Computed values

InSe in #12, +1% axial strain in the [100] direction
functional: HSE06+D3
length of lattice vector a: 11.64 angstrom
lattice constant b: 4.076 angstrom
unit-cell edge length c: 5.013 angstrom
mass per unit volume: 5.759 g/cc
average nearest-neighbor distance ⟨dNN⟩: 2.668 angstrom
shortest Se–neighbor distance in the first coordination shell: 2.668 angstrom
measured: unstrained InSe (rhombohedral, R3m): density 5.53 g/cm³

C6H12Te2 in P-1
functional: PET-MAD-S 1.6 (machine-learned potential)
remark: doubtful: it includes the strain energy of another functional's geometry
formation energy per atom: -0.01 eV/atom

C14H10Sb4 in #2
functional: rVV10
remark: doubtful: the k-mesh, or the interpolation on it, may be too coarse
V/N: 13.0 Å3/atom

Pd3Au2Sn3 in #166
functional: hybrid DFT (HSE06)
elastic stiffness constant C44: 35.12 GPa
Poisson's ratio from the Hill-averaged bulk and shear moduli: 0.409
aggregate compressional wave velocity VP: 3.388 km s⁻¹
polycrystalline shear wave velocity: 1.332 km s⁻¹
Debye temperature ΘD from the average sound velocity: 169.6 K

SrCaSnGeSe4 in P-1
functional: DFT (r2SCAN)
conduction-band effective mass: 0.45 m_0

rhombohedral LaFeO3, +1% axial strain in the [11-20] direction
functional: SevenNet-0 (machine-learned potential)
uniaxial tensile stress (negative in compression): 2.857 GPa

BeCuGaSe3 in Cc, -1% biaxial strain in the (001) plane
functional: DFT-PBEsol
remark: doubtful
harmonic mean of the directional hole effective masses: 0.331 m_0

Al3GaN3P in #1
functional: PET-MAD-S 1.6 (machine-learned potential)
formation energy per atom: -1.00 eV/atom

ordered Mg0.5Cd0.5Cl in #166
functional: HISS
remark: doubtful: the gap is so narrow that the bands may be crossed or inverted
theoretical band gap: 0.02 eV

MnAgCuAl in #216, (001) plane strained biaxially by -2%
functional: PBEsol+SOC
DOS near EF (about ±0.2 eV): 0.343 states/eV per atom
max. atomic spin moment ms: 3.521 Bohr magnetons
largest magnitude of the atomic orbital moment μL: 0.005 Bohr magnetons

TiRhPtZn in #119
functional: OFR2
theoretical band gap: 0.00 eV

Pb4N2HBr in #166
functional: DFT-PBEsol
V/N: 19.9 Å3/atom

SrPdSb in #194
functional: rVV10
DOS near EF (about ±0.2 eV): 0.905 states/eV per atom

CaSiCl6 in #148
functional: M08-SO
theoretical band gap: 7.78 eV

ordered In0.6Ga0.4As in #5
functional: DFT-PBEsol
theoretical band gap: 0.00 eV

C12H12S4 in #14, under 2 GPa pressure
functional: DFT (LDA)
V/N: 8.5 Å3/atom
measured: C12H12S4 (P21/c) at ambient pressure: volume 10.66 Å³/atom (296 K, diffraction)

Fr3Rb2AgSbP in R3m, on the lattice of Fr3K2AgSbP
functional: DFT (r2SCAN)
average nearest-neighbor distance ⟨dNN⟩: 3.226 angstrom
average Rb-site bond length (first coordination sphere): 4.051 angstrom

Nb2Rh2GaBi in I-42d
functional: HSE12s
remark: without LO-TO splitting
highest phonon wavenumber at q = 0 (without LO–TO splitting): 246 cm-1

Zr2MnIr2NiAl2 in #115
functional: DFT-PBEsol
V/N: 14.7 Å3/atom

2H-ScCuO2 in #194, -0.75% axial strain in the [0001] direction
functional: DFT-PBEsol
remark: doubtful
harmonic mean of the directional hole effective masses: 2.049 m_0

ordered AlP0.4As0.6 in #119, under 4 GPa pressure
functional: DFT (r2SCAN)
optical absorption threshold at 10 per micron: 3.808 eV
589 nm reflectivity: 25.65 %
refractive index at 589 nm: 3.052
extinction coefficient at 589 nm: 0.001
refractive index at 193 nm: 1.612
extinction coefficient at 193 nm: 3.079

Cd4Sb2Se in #139, lattice parameters set to Cd4Sb2S values
functional: HSEsol+SOC
theoretical band gap: 0.00 eV

NbWRuCo5 in #25
functional: MACE-MPA-0 (machine-learned potential)
K0: 252 GPa

GaNbF8 in Cmmm
functional: SevenNet-0 (machine-learned potential)
V/N: 14.6 Å3/atom